BaCa3S4 (Cmmm), P2/m order
functional: DFT (r2SCAN)
cell volume per atom: 25.7 A^3/atom

SrIn2 (P6/mmm)
functional: DFT (r2SCAN)
remark: doubtful: it relaxed to a cell whose proportions differ from the given one's by over 8%
cell volume per atom: 31.0 A^3/atom

CrAu2 (I4/mmm, no. 139), +1.2% uniaxial strain along [001]
functional: DFT (PBEsol)
cell volume per atom: 16.2 A^3/atom

PbS (Pm-3m), at 6 GPa
functional: DFT (r2SCAN)
cell volume per atom: 22.1 A^3/atom
expt.: PbS (Fm-3m) at ambient pressure: volume 26.15 Å³/atom (diffraction)

CaCrF6 (Fm-3m, no. 225)
functional: DFT (PBEsol)
cell volume per atom: 16.7 A^3/atom
expt.: CaCrF6 (R-3): volume 14.54 Å³/atom (diffraction)

CH8AsN3O4 (P21/c)
functional: PET-MAD-S 1.6+D3(BJ) (machine-learned potential)
cell volume per atom: 9.1 A^3/atom
expt.: volume 9.58 Å³/atom (295 K, diffraction)

AgPtB (P-3m1, no. 164), -3% uniaxial strain along [11-20]
functional: DFT (PBEsol)
cell volume per atom: 13.0 A^3/atom

PbCdSeTe (P-4m2, no. 115)
functional: PET-OMat-S (machine-learned potential)
cell volume per atom: 38.7 A^3/atom

Ba3ZnSe4 (R-3c)
functional: DFT (r2SCAN)
cell volume per atom: 32.8 A^3/atom

Mg2AgO6Br (R3, no. 146)
functional: DFT (r2SCAN)
cell volume per atom: 11.3 A^3/atom

C6H4BrNO2 (P-1, no. 2), at 1.5 GPa
functional: r2SCAN+D3(BJ)-ATM
cell volume per atom: 10.4 A^3/atom
expt.: C6H4BrNO2 (P-1) at ambient pressure: volume 11.70 Å³/atom (100 K, diffraction)

ScPt2Sn (Cmcm, no. 63)
functional: DFT (PBEsol)
cell volume per atom: 18.2 A^3/atom
expt.: ScPt2Sn (Fm-3m): volume 17.28 Å³/atom (diffraction)

Fe9Al2Zn (P-3m1, no. 164)
functional: hybrid DFT (HSE06)
remark: doubtful
cell volume per atom: 13.0 A^3/atom

Pb4SnSe2Te3 (Imm2, no. 44)
functional: hybrid DFT (HSE06)
cell volume per atom: 32.0 A^3/atom

C26H17F2NO4 (P-1, no. 2)
functional: SevenNet-0+D3(BJ) (machine-learned potential)
remark: doubtful: the cell isn't fully relaxed
cell volume per atom: 9.4 A^3/atom
expt.: volume 10.11 Å³/atom (173 K, diffraction)

TiHfZrTaSe8 (Cm, no. 8), at 2 GPa
functional: rev-vdW-DF2
cell volume per atom: 22.1 A^3/atom